Computed values

DFT (r2SCAN) run on MoFeP [Pnma] finished: average volume per atom = 12 Å3/atom
r2SCAN+rVV10 run on Ba₃ZnIn [Cmcm, no. 63] finished: average volume per atom = 41 Å3/atom
r2SCAN+rVV10 run on C₇H₇CeN₂O₈ [P-1, no. 2] finished: average volume per atom = 10 Å3/atom
DFT (r2SCAN) run on GaAl₃O₆ [R-3, no. 148] finished: average volume per atom = 9 Å3/atom
DFT (r2SCAN) run on AgIn₀.₂₅Bi₀.₇₅Se₂ [R-3m, no. 166], configurationally random alloy finished: average volume per atom = 24 Å3/atom
r2SCAN+U run on Ni₀.₅Co₀.₅Ta₂O₆ [P4₂/mnm, no. 136], configurationally random alloy finished: average volume per atom = 11 Å3/atom
DFT (r2SCAN) run on Sr₀.₃Ba₂.₇V₂O₈ [R-3m, no. 166], configurationally random alloy finished: average volume per atom = 16 Å3/atom
r2SCAN+rVV10 run on Hg₅TeSe₄ [P3m1, no. 156] finished: average volume per atom = 30 Å3/atom
r2SCAN+U run on kotoite-type cobalt orthoborate finished: average volume per atom = 10 Å3/atom; vs experimental value: volume 9.49 Å³/atom (diffraction)
DFT (r2SCAN) run on ZnAl₀.₅Ga₁.₅O₄ [Fd-3m, no. 227], configurationally random alloy finished: average volume per atom = 10 Å3/atom
r2SCAN+rVV10 run on CuAuBi [P-3m1, no. 164] finished: average volume per atom = 21 Å3/atom
DFT (r2SCAN) run on ZrNb₂C₃ [Immm, no. 71] finished: average volume per atom = 12 Å3/atom
r2SCAN+rVV10 run on TlCaSCl [R3m, no. 160] finished: average volume per atom = 27 Å3/atom
DFT (r2SCAN) run on Sc₆S₅ [C2/m, no. 12] finished: average volume per atom = 19 Å3/atom
DFT (r2SCAN) run on Cr₀.₅Zn₀.₅Pt₃ [Pm-3m, no. 221], configurationally random alloy finished: average volume per atom = 15 Å3/atom
DFT (r2SCAN) run on Sr₀.₆₆₇Ca₀.₃₃₃Ta₂O₆ [Pnma, no. 62], configurationally random alloy finished: average volume per atom = 13 Å3/atom
r2SCAN+U run on 1:2 ordered perovskite barium nickel niobate finished: average volume per atom = 14 Å3/atom
r2SCAN+U run on GdV₀.₆₂₅Al₀.₃₇₅O₃ [Pnma, no. 62], configurationally random alloy finished: average volume per atom = 11 Å3/atom
DFT (r2SCAN) run on lead zirconate [Pbam, no. 55] finished: average volume per atom = 14 Å3/atom; vs experimental value: volume 14.25 Å³/atom (300 K, diffraction)
DFT (r2SCAN) run on Pt₂.₂₅Sc₀.₇₅In [Pm-3m, no. 221], configurationally random alloy (remark: The cell didn't keep the structure that is given, since its atoms moved up to 1.0 Å from their sites and it was strained by 8%, so its values are those of a distorted form) finished: average volume per atom = 17 Å3/atom
DFT (r2SCAN) run on Cu₂Zn₀.₈₇₅Mg₀.₁₂₅SiS₄ [Pmn2₁, no. 31], configurationally random alloy finished: average volume per atom = 18 Å3/atom
r2SCAN+U run on monoclinic vanadium sesquioxide finished: average volume per atom = 10 Å3/atom; vs experimental value: volume 10.01 Å³/atom (diffraction)
r2SCAN+rVV10 run on VPS₄ [C2/m, no. 12] finished: average volume per atom = 18 Å3/atom
r2SCAN+U run on LaV0.5Fe0.5O3 [P21/c], random alloy finished: average volume per atom = 12 Å3/atom
r2SCAN+rVV10 run on chalcopyrite silver aluminum telluride finished: average volume per atom = 30 Å3/atom; vs experimental value: volume 29.31 Å³/atom (diffraction)
r2SCAN+rVV10 run on Ba₄PdN [C2/m, no. 12] finished: average volume per atom = 40 Å3/atom
DFT (r2SCAN) run on Y₀.₇₅Sc₀.₂₅VO₄ [I4₁/a, no. 88], configurationally random alloy finished: average volume per atom = 11 Å3/atom
r2SCAN+rVV10 run on BaSr3Ir [Pmn21] finished: average volume per atom = 45 Å3/atom
DFT (r2SCAN) run on Ni₃Ge₀.₇₅Ga₀.₂₅ [Pm-3m, no. 221], configurationally random alloy finished: average volume per atom = 11 Å3/atom
r2SCAN+U+rVV10 run on iron(II) perrhenate [C2/m, no. 12] finished: average volume per atom = 14 Å3/atom
DFT (r2SCAN) run on Be₀.₃₇₅Zn₀.₆₂₅SiN₂ [Pna2₁, no. 33], configurationally random alloy finished: average volume per atom = 10 Å3/atom
r2SCAN+rVV10 run on C₉H₆EuN₃O₇ [P-1, no. 2] finished: average volume per atom = 10 Å3/atom